First-principles data

At the DFT (LDA) level, B3 beryllium selenide shows an atomic volume of 16.5 Å3/atom.
At the hybrid DFT (HSE06) level, Ag2MgSrSi2 in P-3m1, no. 164 (remark: without LO-TO splitting) shows a highest phonon wavenumber at q = 0 (without LO–TO splitting) of 255 cm^-1.
At the MACE-MPA-0 (machine-learned potential) level, Zn5S2Se2Te in R3m (-1.5% biaxial strain in the (10-10) plane) shows an atomic volume of 23.0 Å3/atom.
At the DFT (PBEsol) level, Ga3InSb3As in Pmm2, no. 25 (uniaxial [100] strain of +1.5%) shows a minimum optical phonon frequency ω_min at the Γ point (imaginary modes negative) of 38.67 cm^-1.
At the evGW0@r²SCAN level, BiN2F5 in Immm, no. 71 (shear strain of +2.4% between the [010] and [100] directions) shows a calculated minimum direct energy gap of 7.044 eV.
According to Stillinger-Weber (force field), Zn3HgSeTe3 in R3m, no. 160 has a bulk modulus B0 of 54 GPa.
At the DFT (r2SCAN) level, quicklime (CaO) (uniaxial [110] strain of -1.6%) shows a static k value of 13.7. Measurements on unstrained CaO (Fm-3m) find a static permittivity of 11.1 (infrared dielectric response).
At the CHGNet 0.3.0 (machine-learned potential) level, A15 SnV3 in Pm-3n, no. 223 (biaxial ε∥ = -0.5%, (001) plane) (remark: without LO-TO splitting) shows a highest phonon wavenumber at q = 0 (without LO–TO splitting) of 216 cm^-1.
At the hybrid DFT (HSE06) level, VTaZnO6 in P1, no. 1 (biaxial ε∥ = +1%, (001) plane) shows a calculated minimum direct energy gap of 4.132 eV.
According to MACE-MPA-0 (machine-learned potential), TiVTa2O8 in Imm2 has a Hill-averaged shear modulus GH of 74.30 GPa, a VRH-averaged elastic modulus E of 196.1 GPa, a maximum zone-centre phonon frequency ω_max of the modelled cell of 787.6 cm^-1, a formation energy referenced to the I41md phases of TiTaO4 and VTaO4 of -39.84 meV/atom, a Voigt-Reuss-Hill Poisson ratio ν_VRH of 0.319 and a longitudinal wave speed cL in a polycrystal of 6.333 km/s.
According to PET-OMAD-S (machine-learned potential), BaAgAl3 in I4mm has a c44 of 41.44 GPa, a Voigt-Reuss-Hill Poisson ratio ν_VRH of 0.275, a longitudinal wave speed cL in a polycrystal of 4.456 km/s, a polycrystalline shear wave velocity of 2.482 km/s and a θD from the mean sound velocity of 290.6 K.
At the rVV10 level, ZrHfSe2Te2 in Cm, no. 8 (+3% biaxial strain parallel to (100), zero out-of-plane strain) (remark: doubtful: the gap is so narrow that the bands may be crossed or inverted) shows a calculated Eg of 0.08 eV.
At the DD-RSH-CAM level, germania (GeO2) in P2_1/c, no. 14 (in the TiO2 lattice) shows a calculated Eg of 4.24 eV. Experiment gives unstrained GeO2 (rutile, P42/mnm) a band gap of 4.68 eV (10 K, optical absorption).
According to rev-vdW-DF2, MoHfSi2C4 in P3m1, no. 156 (biaxial ε∥ = +2%, (0001) plane) (remark: doubtful: the average over energy may be far from the value at the Fermi level itself, and can even change the other way) has an electronic density of states near the Fermi level (within about 0.2 eV) of 0.335 states/eV per atom.
According to DFT (PBEsol), cubic zirconium nitride (biaxial ε∥ = -1.5%, (111) plane) has an electrical resistivity at 300 K of 10.8 micro-ohm cm. Experimentally, unstrained ZrN (fcc, Fm-3m) has a resistivity of 21 μΩ cm.
At the rev-vdW-DF2 level, Pb3Zn2SeSTe3 in Cm shows an atomic volume of 32.3 Å3/atom.